crystal & symmetry & experimental value & theory & remark & result \\
\hline
Se2 Te1 & R3̄m & - & r2SCAN+rVV10 & - & highest mode slope 3.4 cm-1/GPa; highest mode Gruneisen parameter 0.40; least Gruneisen parameter of modes from 50 cm-1 0.2; bulk modulus 26 GPa \\
half-Heusler LiGaSi & - & - & r2SCAN meta-GGA & - & highest mode slope 7.2 cm-1/GPa; highest mode Gruneisen parameter 1.44; least Gruneisen parameter of modes from 50 cm-1 1.26; bulk modulus 66 GPa \\
ε-NiIn & - & - & r2SCAN meta-GGA & - & highest mode slope 4.5 cm-1/GPa; highest mode Gruneisen parameter 2.17; least Gruneisen parameter of modes from 50 cm-1 -0.6; bulk modulus 117 GPa \\
Ni1 Sc1 Sn1 & Pnma & - & r2SCAN meta-GGA & - & highest mode slope 4.0 cm-1/GPa; highest mode Gruneisen parameter 1.70; least Gruneisen parameter of modes from 50 cm-1 0.5; bulk modulus 106 GPa \\
Ag1 Se2 & Pnnm & - & r2SCAN meta-GGA & - & highest mode slope 2.6 cm-1/GPa; highest mode Gruneisen parameter 0.51; least Gruneisen parameter of modes from 50 cm-1 0.34; bulk modulus 56 GPa \\
Al3 Fe3 Mn2 & Immm & - & r2SCAN meta-GGA & - & highest mode slope 4.6 cm-1/GPa; highest mode Gruneisen parameter 1.38; least Gruneisen parameter of modes from 50 cm-1 1.1; bulk modulus 117 GPa \\
O7 Sr2 V2 & C2/m & - & r2SCAN meta-GGA & - & highest mode slope 5.1 cm-1/GPa; highest mode Gruneisen parameter 0.34; least Gruneisen parameter of modes from 50 cm-1 -2.9; bulk modulus 61 GPa \\
La1 Mg1 Pd1 & P6̄2m & - & r2SCAN meta-GGA & - & highest mode slope 5.8 cm-1/GPa; highest mode Gruneisen parameter 1.37; least Gruneisen parameter of modes from 50 cm-1 1.1; bulk modulus 62 GPa \\
La3BiO7 & Cmcm & - & r2SCAN meta-GGA & - & highest mode slope 6.5 cm-1/GPa; highest mode Gruneisen parameter 1.35; least Gruneisen parameter of modes from 50 cm-1 0.0; bulk modulus 135 GPa \\
Cr2 N1 & P3̄1m & bulk modulus = 275 GPa & r2SCAN meta-GGA & In frozen waves, with the same functional and other k-points, the mode nearest to the one at 238 cm⁻¹ lies at 228, so that frequency is doubtful & highest mode slope 5.1 cm-1/GPa; highest mode Gruneisen parameter 1.49; least Gruneisen parameter of modes from 50 cm-1 0.45; bulk modulus 178 GPa \\
Hf1 Mo1 Si1 & Pnma & - & r2SCAN meta-GGA & - & highest mode slope 3.5 cm-1/GPa; highest mode Gruneisen parameter 1.64; least Gruneisen parameter of modes from 50 cm-1 1.3; bulk modulus 196 GPa \\
Ba2 O7 V2 & P1̄ & - & r2SCAN meta-GGA & - & highest mode slope 6.0 cm-1/GPa; highest mode Gruneisen parameter 0.39; least Gruneisen parameter of modes from 50 cm-1 -0.8; bulk modulus 61 GPa \\
CsCl-type YZn & - & bulk modulus = 62 GPa & r2SCAN meta-GGA & - & highest mode slope 4.3 cm-1/GPa; highest mode Gruneisen parameter 1.90; least Gruneisen parameter of modes from 50 cm-1 1.9; bulk modulus 65 GPa \\
La7 Ni3 & P6₃mc & - & r2SCAN meta-GGA & - & highest mode slope 2.5 cm-1/GPa; highest mode Gruneisen parameter 0.80; least Gruneisen parameter of modes from 50 cm-1 0.1; bulk modulus 41 GPa \\
Ir6Sn5B2 & P-62m & - & r2SCAN meta-GGA & - & highest mode slope 4.5 cm-1/GPa; highest mode Gruneisen parameter 1.29; least Gruneisen parameter of modes from 50 cm-1 1.0; bulk modulus 191 GPa \\
ZnAl₂O₄ spinel & Fd3̄m & bulk modulus = 201.7 GPa (normal spinel, high-pressure powder X-ray diffraction) & r2SCAN meta-GGA & - & highest mode slope 4.5 cm-1/GPa; highest mode Gruneisen parameter 1.23; least Gruneisen parameter of modes from 50 cm-1 0.22; bulk modulus 213 GPa \\
MAB phase Mn2AlB2 & Cmmm & - & r2SCAN meta-GGA & - & highest mode slope 2.7 cm-1/GPa; highest mode Gruneisen parameter 0.40; least Gruneisen parameter of modes from 50 cm-1 0.4; bulk modulus 130 GPa \\
Cu3 P1 Se4 & I4̄2m & - & r2SCAN meta-GGA & - & highest mode slope 6.3 cm-1/GPa; highest mode Gruneisen parameter 1.28; least Gruneisen parameter of modes from 50 cm-1 -1.5; bulk modulus 72 GPa \\
BaSr2Sb2 & P-3m1 & - & r2SCAN+rVV10 & - & highest mode slope 4.9 cm-1/GPa; highest mode Gruneisen parameter 0.80; least Gruneisen parameter of modes from 50 cm-1 0.1; bulk modulus 23 GPa \\
F6 Nb1 V1 & P1̄ & - & r2SCAN+U & - & highest mode slope -8.5 cm-1/GPa; highest mode Gruneisen parameter -0.15; least Gruneisen parameter of modes from 50 cm-1 -1.2; bulk modulus 10 GPa \\
ordered Hg₀.₂₅Cd₀.₇₅Te & P4̄m2 & - & r2SCAN+rVV10 & - & highest mode slope 4.7 cm-1/GPa; highest mode Gruneisen parameter 1.30; least Gruneisen parameter of modes from 50 cm-1 1.3; bulk modulus 43 GPa \\
Ga1 Sb3 Sn1 Zn1 & Imm2 & - & r2SCAN+rVV10 & - & highest mode slope 6.2 cm-1/GPa; highest mode Gruneisen parameter 1.47; least Gruneisen parameter of modes from 50 cm-1 -1.2; bulk modulus 51 GPa \\
ordered Hg₀.₅Zn₀.₅S & P4̄m2 & - & r2SCAN meta-GGA & - & highest mode slope 6.3 cm-1/GPa; highest mode Gruneisen parameter 1.42; least Gruneisen parameter of modes from 50 cm-1 1.42; bulk modulus 68 GPa \\
Bi2 O6 S1 & C2/c & - & r2SCAN meta-GGA & - & highest mode slope 6.4 cm-1/GPa; highest mode Gruneisen parameter 0.52; bulk modulus 91 GPa \\